Calculated properties

Cd$_2$GeSiN$_4$ [I$\bar{4}$, tetragonal]
functional: DFT (r2SCAN)
remark: without LO-TO splitting
highest phonon wavenumber at q = 0 (without LO–TO splitting): 857 cm⁻¹

rhombohedral Sb [R$\bar{3}$m, rhombohedral], +1% biaxial strain parallel to (11$\bar{2}$0), zero out-of-plane strain
functional: HSE12
frequency of the lowest Γ-point optical mode (negative values denote imaginary frequencies): 135.8 cm⁻¹

Si$_3$CO$_8$ [P1, triclinic]
functional: DFT (r2SCAN)
⟨ε$_∞$⟩: 2.178
long-wavelength refractive index n$_∞$ averaged over polarisation directions: 1.476

AgRhPdZn [F$\bar{4}$3m, cubic]
functional: hybrid DFT (HSE06)
volume: 14.9 A^3/atom

FeRhCoSi [F-43m], +2% uniaxial strain along [001]
functional: DFT-PBEsol
magnetization M: 1.16 μB per atom

CsZnSb [P63/mmc]
functional: DFT (r2SCAN)
calculated bandgap: 0.83 eV

PdAu [P-3m1]
functional: hybrid DFT (HSE06)
DOS within ~0.2 eV of E$_F$: 0.592 states/eV per atom
Fermi-surface average of v$_F$: 5.267 10⁵ m/s

W$_3$S$_8$O [Cmmm, orthorhombic]
functional: DFT-PBEsol
DOS within ~0.4 eV of E$_F$: 0.501 states/eV per atom
G$_H$: 44.37 GPa
aggregate Young's modulus Y (VRH): 112.8 GPa
frequency of the highest optical mode at Γ in the computed cell: 522.9 cm⁻¹
Hill-averaged Poisson ratio: 0.272
polycrystalline P-wave velocity: 5.686 km/s

Hf$_2$AuNi [Amm2, orthorhombic]
functional: DFT (r2SCAN)
volume: 18.1 A^3/atom

Ga$_4$AlAs$_3$N$_2$ [C2, monoclinic]
functional: r²SCAN+D4
CBM effective mass: 0.10 mₑ

InAlP$_2$ [P3m1, trigonal], external pressure of 4 GPa
functional: hybrid DFT (HSE06)
calculated smallest valence-to-conduction band gap at the same k-point: 2.623 eV
expt.: Al0.5In0.5P (alloy, F-43m): smallest direct gap 2.69 eV (film, 5 K)

Ca4MgAg [P4/mmm]
functional: AM05
volume: 32.0 A^3/atom

Mn$_2$CoIn [F$\bar{4}$3m, cubic], -0.5% (111) biaxial strain
functional: r²SCAN+rVV10
remark: not the ground state
DOS within ~0.2 eV of E$_F$: 0.688 states/eV per atom
Fermi-surface average of v$_F$: 3.373 10⁵ m/s
DOS spin polarization near E$_F$: -41.40 %
maximum local spin moment: 3.761 μB
E$_{strained}$ − E$_{unstrained}$: 0.327 meV/atom
mean in-plane normal stress in the tension-positive convention: -1.146 GPa

SnPb$_3$S$_8$ [R$\bar{3}$, rhombohedral]
functional: DFT-PBEsol
volume: 26.4 A^3/atom

LaTlO$_3$ [P6$_3$/mmc, hexagonal], fixed LaInO$_3$ cell
functional: DFT (r2SCAN)
mean distance to the closest neighbouring atom: 2.204 Å
average nearest-neighbor distance at the 5-coordinate Tl site: 2.181 Å

WZrS$_2$Se$_2$ [P3m1, trigonal], +1.6% biaxial strain parallel to (0001), zero out-of-plane strain
functional: GFN1-xTB (tight binding)
remark: doubtful: it relaxed to a cell whose proportions differ from the given one's by over 8%; without LO-TO splitting
highest phonon wavenumber at q = 0 (without LO–TO splitting): 364 cm⁻¹

MgHfIrIn [F$\bar{4}$3m, cubic]
functional: hybrid DFT (HSE06)
formation enthalpy: -0.44 eV atom⁻¹

NiMoF6 [R-3]
functional: MACE-MPA-0 (machine-learned potential)
c$_{44}$: 32.56 GPa
Hill-averaged Poisson ratio: 0.132
polycrystalline P-wave velocity: 3.865 km/s
speed of sound (shear waves, polycrystal): 2.518 km/s
elastic Debye temperature θ$_D$: 338.9 K

MgHg4Se4Te [I-4m2], +2.4% biaxial strain in the (001) plane
functional: PET-OMat-S (machine-learned potential)
frequency of the lowest Γ-point optical mode (negative values denote imaginary frequencies): 20.70 cm⁻¹

gamma-CsPbI3 [Pnma], -2.4% uniaxial strain along [100], other dimensions held
functional: hybrid DFT (HSE06)
remark: without LO-TO splitting
highest phonon wavenumber at q = 0 (without LO–TO splitting): 116 cm⁻¹

EuGe2-type BaSi$_2$, -1.5% (10$\bar{1}$0) biaxial strain
functional: hybrid DFT (HSE06)
calculated bandgap: 0.00 eV
expt.: unstrained BaSi2 (orthorhombic): band gap 1.3 eV (polycrystal, resistivity vs temperature)

CdHg3ZnS5 [R3m], at 1.5 GPa
functional: PET-OMat-S (machine-learned potential)
frequency of the lowest Γ-point optical mode (negative values denote imaginary frequencies): 20.60 cm⁻¹

Ag$_2$InGaGeO$_6$ [C2, monoclinic]
functional: DFT (r2SCAN)
formation enthalpy: -1.39 eV atom⁻¹

Cd$_3$Hg$_3$Se$_2$Te$_3$S [Cm, monoclinic]
functional: MS1
remark: doubtful: it includes the strain energy of another functional's geometry
mixing energy relative to Cd$_3$Hg$_3$Se$_2$Te$_4$ and Cd$_3$Hg$_3$Se$_2$S$_4$ in the Cm structure: 6.454 meV/atom